(110)-oriented cubic intermetallic TaRuFeAl surface (F4̄3m, no. 216), 17.0 Å thick layer
functional: HISS
remark: doubtful: it includes the strain energy of another functional's geometry
γ_surf: 3.63 J m⁻²

Sc3Sn (Pm-3m)
functional: DFT (r2SCAN)
theoretical bandgap energy: 0.00 eV

(112̄0)-oriented hexagonal strontium indium oxide Sr₃InO surface (P6₃/mmc, no. 194), 10.9 Å thick layer
functional: WC
average DOS within approximately ±0.2 eV of the Fermi level: 0.752 states/eV per atom

RbAuS2 (P4/mbm)
functional: DFT (r2SCAN)
mean atomic volume: 26.8 Å^3/atom

intermetallic YZr₂Ga, film with its surfaces parallel to the (110) planes, ca. 8 Å thick, in the ordered crystal's own setting
functional: MS-PBEl
average DOS within approximately ±0.2 eV of the Fermi level: 1.103 states/eV per atom

monoclinic ordered Sn₀.₅Si₂Ge₁.₅C (Cm, no. 8), C_Si[0] (next to 1 C), 30-atom host supercell, chemical potentials taken from the elemental phases
functional: optPBE-vdW
remark: doubtful: it includes the strain energy of another functional's geometry
defect formation energy: 1.40 eV

Pd2B (Pnnm), W substituting for Pd, 1 in 16
functional: hybrid DFT (HSE06)
energy of substitution: 2.61 eV

(010)-oriented monoclinic yttrium zirconium nitride Y₅ZrN₆ surface (C2/m, no. 12), 15.3 Å thick layer
functional: DFT (r2SCAN)
average DOS within approximately ±0.2 eV of the Fermi level: 0.229 states/eV per atom

Rb5AgO2Te (P4/mmm), neutral Ag vacancy, 36-atom cell
functional: DFT (r2SCAN)
net spin magnetization integrated over the cell: 1 μ_B
maximum atom-resolved spin moment: 0.536 μ_B

(110)-oriented cubic strontium boride SrB₆ surface (Pm3̄m, no. 221), 5.9 Å thick layer
functional: DFT-PBEsol
remark: doubtful
WF: 4.89 eV
expt.: SrB6 (Pm-3m): work function 2.845 eV (polycrystal, thermionic effective work function)

tetragonal intermetallic CoNi₃Pt₄ (I4/mmm, no. 139)
functional: DFT-PBEsol
enthalpy of mixing ΔH_mix from the P4/mmm end members CoPt and NiPt: 3.571 meV per atom

triclinic ordered AgZnAl₀.₅Ga₀.₅Se₃ (P1, no. 1)
functional: r2SCAN+SOC
remark: doubtful
directionally averaged hole effective mass (harmonic mean): 0.914 m₀

monoclinic lithium cadmium nitride Li₄CdN₂ (C2/m, no. 12)
functional: DFT (r2SCAN)
optical transition energy (median): 3.974 eV

(001)-oriented tetragonal intermetallic PtCu₄ surface (I4/m, no. 87), 5.5 Å thick layer
functional: optB88-vdW
average DOS within approximately ±0.2 eV of the Fermi level: 0.345 states/eV per atom

(112̄0)-oriented trigonal intermetallic CoPdNi₄ surface (P3m1, no. 156), 5.1 Å thick layer
functional: AM05
WF: 4.19 eV

cubic PdAsS (P2₁3, no. 198), P_S, 1 in every 8 substituted
functional: HSE03
average DOS within approximately ±0.4 eV of the Fermi level: 0.362 states/eV per atom